Simulation summary

## ScZnPS [P3m1]
r2SCAN results
bulk modulus B0: 87 GPa

## MnRuO3 [R-3]
r²SCAN+U results
magnetic moment: 0.60 μB/atom

## Y2NiSi2 [C2/m]
r2SCAN results
volume per atom: 18.9 Å³ per atom

## Ni2GaAlS5 [Pmma]
r²SCAN+rVV10 results
volume per atom: 18.1 Å³ per atom

## Tb13Cr3Ge2Te12 [P4mm]
r2SCAN results
remark: 4f levels left out
calculated band gap: 0.00 eV

## AgZn2InSe4 [Pmn21]
r²SCAN+rVV10 results
bulk modulus B0: 60 GPa

## MnSi2B2O8 [P321]
r²SCAN+U results
remark: the magnetic order is undecided
largest atom-resolved magnetic moment: 4.40 μB
magnetization: 0.00 T
energy advantage of parallel spin alignment over the best alternative arrangement: 0.0 meV per magnetic atom

## 3R-AgRhO2
r2SCAN results
ΔEf: -0.72 eV per atom

## CoNi2Ge2 [Pbcm]
r2SCAN results
ΔEf: -0.15 eV per atom

## LaBiOSeS [P4/nmm]
HSE06 results
calculated band gap: 1.06 eV
experiment: band gap 0.5 eV (polycrystal, diffuse reflectance)

## TiMoF8 [P-3]
r²SCAN+U+rVV10 results
shear elastic modulus: 13 GPa
E-modulus: 33 GPa

## YPt4In [C2/m]
r2SCAN results
density ρ: 14.46 g/cm³
E_coh: 5.70 eV per atom
density of states at the Fermi energy: 0.358 per eV per atom